{"formula": "Zr₅Sb₃ (zirconium antimonide)", "sg": "Pnma, No. 62", "measured": "Zr5Sb3 (P63/mcm): band gap = 0 eV (metallic, no gap)", "xc": "r2SCAN+rVV10", "calculated band gap [eV]": 0.00}
{"formula": "Bi2Sn5S8", "sg": "P-3m1", "xc": "HSE06+D3", "calculated band gap [eV]": 0.07}
{"formula": "Tl₂Cu₂GeSe₄", "sg": "Fmm2, No. 42", "xc": "HSE06", "calculated band gap [eV]": 0.74}
{"formula": "SrGaAs (strontium gallium arsenide)", "sg": "P3m1, No. 156", "xc": "r2SCAN", "calculated band gap [eV]": 0.42}
{"formula": "K₂AuAsS₄", "sg": "P2₁/m, No. 11", "xc": "an optimally tuned hybrid with spin-orbit coupling", "calculated band gap [eV]": 2.57}
{"formula": "HfTi₇V₁₆O₅₆ (hafnium titanium vanadium oxide)", "sg": "R3̄, No. 148", "xc": "r2SCAN", "calculated band gap [eV]": 2.51}
{"formula": "intermetallic BaAg₅", "sg": "P6/mmm, No. 191", "xc": "PBEsol", "calculated band gap [eV]": 0.00}
{"formula": "Bi₂Ge₃O₉", "sg": "P6₃/m, No. 176", "xc": "HSE06", "calculated band gap [eV]": 4.68}
{"formula": "AgAlO₂ (silver aluminum oxide)", "sg": "P6₃/mmc, No. 194", "measured": "AgAlO2 (β, cristobalite type): band gap = 2.83 eV", "xc": "r2SCANh", "calculated band gap [eV]": 2.71}
{"formula": "Li₂₄RuNb₇O₃₂ (lithium ruthenium niobium oxide)", "sg": "R3m, No. 160", "xc": "r2SCAN", "calculated band gap [eV]": 1.84}
{"formula": "Cu₂ZnSiTeS₃", "sg": "Cm, No. 8", "xc": "HSE06", "calculated band gap [eV]": 1.88}
{"formula": "ScSbTe₃", "sg": "R3m, No. 160", "xc": "HSE06", "calculated band gap [eV]": 0.93}
{"formula": "Mn2Ga5", "sg": "P4/mbm", "xc": "r2SCAN", "calculated band gap [eV]": 0.00}
{"formula": "OsSi₇O₁₆", "sg": "P1, No. 1", "xc": "HSE06", "calculated band gap [eV]": 2.41}
{"formula": "KSi₂P₃", "sg": "C2/c, No. 15", "xc": "HSE06", "calculated band gap [eV]": 1.68}
{"formula": "Tl₃InS₂ (thallium indium sulfide)", "sg": "P3m1, No. 156", "xc": "r2SCAN+rVV10", "calculated band gap [eV]": 0.00}
{"formula": "CdZn3O4", "sg": "P3m1", "measured": "CdZn3O4 (alloy, P63mc): band gap = 2.46 eV (film, near-band-edge luminescence)", "xc": "HSE06", "calculated band gap [eV]": 1.71}
{"formula": "AgZn₃InS₅ (silver zinc indium sulfide)", "sg": "P1, No. 1", "xc": "DD-RSH-CAM with spin-orbit coupling", "calculated band gap [eV]": 3.02}
{"formula": "PbGe₂I₆", "sg": "R3̄m, No. 166", "xc": "HSE06", "calculated band gap [eV]": 2.54}
{"formula": "SbAsTeSe2", "sg": "R3m", "xc": "HSE06", "calculated band gap [eV]": 0.48}
{"formula": "hafnon (HfSiO₄)", "case": "start: r²SCAN", "measured": "HfSiO4 (amorphous): band gap = 6.0 eV", "xc": "GW (G0W0@r2SCAN)", "calculated band gap [eV]": 8.25}
{"formula": "BeCdSn₂P₄ (beryllium cadmium tin phosphide)", "sg": "I4̄, No. 82", "xc": "r2SCANh", "calculated band gap [eV]": 1.68}
{"formula": "Cs₄BaCl₆ (cesium barium chloride)", "sg": "R3̄c, No. 167", "xc": "HSE06", "calculated band gap [eV]": 6.37}
{"formula": "Cd₂Sn₂BiP₃ (cadmium tin bismuth phosphide)", "sg": "C2, No. 5", "xc": "G0W0 with spin-orbit coupling", "calculated band gap [eV]": 0.35}